cesium hexafluorosilicate (Fm-3m), 2.5 GPa by DFT (PBEsol) (remark: without LO-TO splitting) => highest zone-center phonon frequency 721 cm-1; vs measured: Cs2SiF6 (Fm-3m) at ambient pressure: highest zone-centre phonon = 723 cm⁻¹ (powder, infrared absorption in Nujol mull)
Ni6SbSe2 (I4mm), on the lattice of Ni6SbTe2 by DFT-LDA => mean distance to the nearest neighbour 2.422 Å
sphalerite-type cadmium selenide by MS2 => computed band gap 0.9 eV; vs measured: band gap = 1.7 eV (zincblende, 300 K)
GaAlB2N4 (Cm), -2.4% (001) biaxial strain by PET-OMAD-S+D3(BJ) (machine-learned potential) => energy relative to the unstrained cell 16.46 meV/atom, mean in-plane stress, positive in tension -14.08 GPa
cubic perovskite lead zirconate by optB88-vdW => volume 15 Å³/atom; vs measured: PbZrO3 (Pbam): volume = 14.25 Å³/atom (300 K, diffraction)
MoWN2 (P3m1) by PET-OMAD-S (machine-learned potential) => formation energy -0.5 eV/atom
4H-silicon carbide, initial symmetry P63mc by PET-OMAD-S (machine-learned potential) => volume 10 Å³/atom; vs measured: SiC (R3m): volume = 10.36 Å³/atom (diffraction)
Tl2FeCrF7 (Imma) by PBE+U => formation energy -2.6 eV/atom
ZnPb3 (Fm-3m) by DFT-LDA => formation energy 0.2 eV/atom
orthorhombic TiNiSi (Pnma) by SCAN (remark: doubtful: it includes the strain energy of another functional's geometry) => formation energy -0.9 eV/atom
Sn3Si4C3Ge4 (R3m), 4 GPa by r2SCAN+rVV10 => density of states within about 0.4 eV of the Fermi level 0.269 states/eV per atom
BiSbTe3, ultrathin sheet, biaxial in-plane strain ε = -0.75% by PBE+D3 => computed smallest direct gap 0.987 eV
Al3SbAs2 (P3m1), cell parameters taken from Ga3SbAs2 by DFT (PBE) => mean electron effective mass 0.09 m_e
K2Be2AsBi (P-6m2) by GW (G0W0 from PBE) => computed smallest direct gap 0.658 eV
AlInN2 (P3m1), cell parameters taken from AlGaN2 by DFT (PBEsol) => static dielectric constant 9
HfZr3S8 (P-4m2) by r2SCAN meta-GGA => volume 21 Å³/atom
Mg3SnZr2O9 (Cmmm), 12 GPa by PET-OMat-S (machine-learned potential) => volume 13 Å³/atom
TiSi3O8 (P-4m2), uniaxial [001] strain of -1% by PBEsol+D3(BJ)-ATM (remark: doubtful) => mean electron effective mass 2.31 m_e
GeSi3 (R3m), 1 GPa by DFT-LDA (remark: without LO-TO splitting) => highest zone-center phonon frequency 508 cm-1; vs measured: Si0.75Ge0.25 (diamond-type random alloy, Fd-3m): highest zone-centre phonon = 502 cm⁻¹ (film, 300 K, Raman scattering)
neodymium oxychloride (P4/nmm), uniaxial [100] strain of +1% by DFT (PBEsol) => density of states within about 0.2 eV of the Fermi level 1.915 states/eV per atom, spin polarisation near the Fermi level 100 %, largest spin moment on one atom 2.857 μB, energy relative to the unstrained cell 0.609 meV/atom, uniaxial stress, positive in tension 1.166 GPa
CsScSeTe (Fmmm), cell parameters taken from CsAlSeTe by DFT (PBEsol) => hole mass (harmonic mean over directions) 1.490 m_e
TiSiCSn (R3m) by rev-vdW-DF2 => volume 16 Å³/atom
titanium orthosilicate (P-6m2), uniaxial [1-100] strain of +3% by DFT-LDA => mean transverse strain -1.207 %
wurtzite magnesium oxide, uniaxial [1-100] strain of -2.4% by DFT (PBEsol) => volume 12 Å³/atom; vs measured: unstrained MgO (Fm-3m): volume = 9.34 Å³/atom (296 K, diffraction)